Computed values

Zr6AlO [R-3]
functional: HISS
density of electronic states g(E) within roughly 0.4 eV on either side of the Fermi level: 0.579 states/eV per atom

chalcopyrite AgGaS₂ [I4̄2d, No. 122]
functional: PBEsol
volume per atom: 20.9 Å^3/atom
measured: volume 21.15 Å³/atom (diffraction)

Ta2Nb2MoP5 [P-6m2], Bi substituting for Ta, 1 in 6
functional: PET-MAD-S 1.6 (machine-learned potential)
substitutional energy: 4.96 eV

VCo₂Sn₃ [Cmmm, No. 65]
functional: r2SCAN
density of electronic states g(E) within roughly 0.4 eV on either side of the Fermi level: 0.553 states/eV per atom
spin polarization near the Fermi level: -5.33 %
maximum spin magnetic moment on a single atom: 1.966 Bohr magnetons

Pb₂SnS₂Se [P3̄m1, No. 164], (112̄0) surface plane, t_film = 8.4 Å
functional: r2SCAN+rVV10
calculated bandgap: 1.26 eV

CoPtCu₂ [I4/mmm, No. 139], (1 0 0) surface plane, t_film = 5.5 Å
functional: AM05
density of electronic states g(E) within roughly 0.2 eV on either side of the Fermi level: 1.543 states/eV per atom
spin polarization near the Fermi level: -79.04 %
maximum spin magnetic moment on a single atom: 1.950 Bohr magnetons

Cs4RbCuSb2 [R-3m]
functional: optB88-vdW
formation energy from the elements: -0.53 eV/atom

ZrIrCuAl [F4̄3m, No. 216]
functional: PET-OMat-S (machine-learned potential)
speed of sound (longitudinal, polycrystalline): 4.425 km/s
aggregate shear-wave velocity VS: 1.601 km/s
Debye characteristic temperature from elastic data: 216.0 K

In3Al2P2As3 [Imm2]
functional: HSE06
calculated width of the largest electronic gap close to EF: 1.456 eV
calculated energy gap between occupied and unoccupied states: 1.456 eV

CaCu₂Al [P6₃/mmc, No. 194], neutral antisite Ca on the Al sublattice, calculated in a cell of 32 atoms
functional: HISS
density of electronic states g(E) within roughly 0.4 eV on either side of the Fermi level: 0.380 states/eV per atom

Nb6Al7 [R-3m]
functional: SevenNet-l3i5 (machine-learned potential)
volume per atom: 16.6 Å^3/atom

Ba₂LaCo₂TaO₈ [P4/mmm, No. 123]
functional: r2SCAN
density of electronic states g(E) within roughly 0.4 eV on either side of the Fermi level: 0.127 states/eV per atom
spin polarization near the Fermi level: -36.98 %
maximum spin magnetic moment on a single atom: 2.409 Bohr magnetons

Mg₂CuInS₄ [I4̄2m, No. 121], (1 0 0) surface plane, t_film = 8.4 Å
functional: r2SCAN+D4
VBM depth below vacuum: 5.17 eV

SrMg₂Pd [Cmcm, No. 63], Ba replacing Sr, sublattice concentration 1/8
functional: r2SCAN
substitutional energy: 0.14 eV

Nb5MoC3N3 [P3m1], neutral N vacancy (site 1 of 3), 48-atom cell
functional: r2SCAN
density of electronic states g(E) within roughly 0.4 eV on either side of the Fermi level: 0.371 states/eV per atom

BaTa₂O₆ [P3̄1m, No. 162]
functional: HSE06
calculated bandgap: 5.96 eV
measured: BaTa2O6 (orthorhombic): band gap 4.1 eV

Ta₃O₇F [Cmmm, No. 65], (0 1 0) surface plane, t_film = 5.3 Å
functional: HISS
calculated bandgap: 4.67 eV

TiAuAl [F-43m]
functional: r2SCAN
formation energy from the elements: -0.52 eV/atom

T-YNbO₄, In replacing Y, sublattice concentration 1/8
functional: PBEsol
substitutional energy: 6.12 eV

CsBaIrH₆ [F4̄3m, No. 216], Sn replacing Ir, sublattice concentration 1/8
functional: LDA
remark: doubtful: the moment doesn't fit the electron count, so bands are partly filled on this k-mesh
calculated width of the largest electronic gap close to EF: 2.365 eV
calculated energy gap between occupied and unoccupied states: 0.000 eV

InGaP2 [R-3m], neutral In-on-P antisite (next to 1 P), 32-atom cell, from the pure elements
functional: r2SCAN
remark: doubtful
defect formation energy: 1.58 eV

PbTe₂ [Pnnm, No. 58]
functional: r2SCAN
calculated bandgap: 0.53 eV

TaRhP [Pnma, No. 62], As replacing P, sublattice concentration 1/8
functional: OFR2
remark: doubtful: it includes the strain energy of another functional's geometry
substitutional energy: 0.93 eV

InSnSb2 [R-3m], Ga substituting for In, 1 in 7
functional: PBEsol
substitutional energy: 0.13 eV

RuIr₆Ga [P4/mmm, No. 123], Hg replacing Ga, sublattice concentration 1/4
functional: r2SCAN+SOC
remark: doubtful: it includes the strain energy of another functional's geometry
substitutional energy: 2.34 eV

Ni₂Cu₃Al₅ [Cm, No. 8]
functional: HISS
density of electronic states g(E) within roughly 0.4 eV on either side of the Fermi level: 0.210 states/eV per atom

LaIr₂Ge₂ [P4/nmm, No. 129]
functional: HSE06
calculated bandgap: 0.00 eV
measured: band gap 0 eV (a metal, no gap)

Mg₂Y₃CrS₈ [R3̄m, No. 166]
functional: r2SCAN+rVV10
maximum spin magnetic moment on a single atom: 2.953 Bohr magnetons

BaPt4Al4 [I4/m], (001) surface, 9.2 Å film
functional: r2SCAN+SOC
work function φ: 4.45 eV

TaPd2 [Immm], (100) surface, 4.3 Å film
functional: mBEEF
work function φ: 4.59 eV

CsMgAgSe2 [C2/m], neutral Ag vacancy, 30-atom cell, from the pure elements
functional: PBEsol
defect formation energy: 1.20 eV

Hf₂NbCN₂ [I4mm, No. 107], (1 0 0) surface plane, t_film = 9.5 Å
functional: HSE06
density of electronic states g(E) within roughly 0.2 eV on either side of the Fermi level: 0.342 states/eV per atom